According to SevenNet-0 (machine-learned potential), CoB [Pnma] has a cell volume per atom of 8 Å³/atom. As measured, it has a volume of 7.86 Å³/atom (diffraction). According to MACE-MPA-0 (machine-learned potential), RuNi [#166] has a cell volume per atom of 13 Å³/atom. According to PET-OMAD-S+D3(BJ) (machine-learned potential), alpha-beryllium dichloride [#72] has a cell volume per atom of 21 Å³/atom. Measurements on BeCl2 (Ibam) find a volume of 22.58 Å³/atom (diffraction). At the SevenNet-l3i5 (machine-learned potential) level, Au (gold) shows a cell volume per atom of 18 Å³/atom. When it is measured, the volume is 16.96 Å³/atom (diffraction). According to r²SCAN, K2MoO4 (potassium orthomolybdate) [#12] has a cell volume per atom of 18 Å³/atom. Experiment gives K2MoO4 (C2/m) a volume of 18.21 Å³/atom (diffraction). At the EAM (force field) level, Ni2Al5 [R-3m] shows a cell volume per atom of 14 Å³/atom. According to GGA-PBEsol, AlGa2As3 [#44] has a cell volume per atom of 23 Å³/atom. According to AM05, SnVH [#187] has a cell volume per atom of 12 Å³/atom. At the PET-MAD-S 1.6+D3(BJ) (machine-learned potential) level, Sb4Se3S3 [#12] shows a cell volume per atom of 26 Å³/atom. According to MACE-MPA-0 (machine-learned potential), MgCd4Se2Te3 [I-4m2] has a cell volume per atom of 33 Å³/atom. At the PBE+D3(BJ) level, VAlSe2S2 [#6] shows a cell volume per atom of 19 Å³/atom. According to PET-OMat-S+D3(BJ) (machine-learned potential), PtS2 (platinum disulphide) [#164] has a cell volume per atom of 17 Å³/atom. In the lab, PtS2 (P-3m1) shows a volume of 18.26 Å³/atom (diffraction).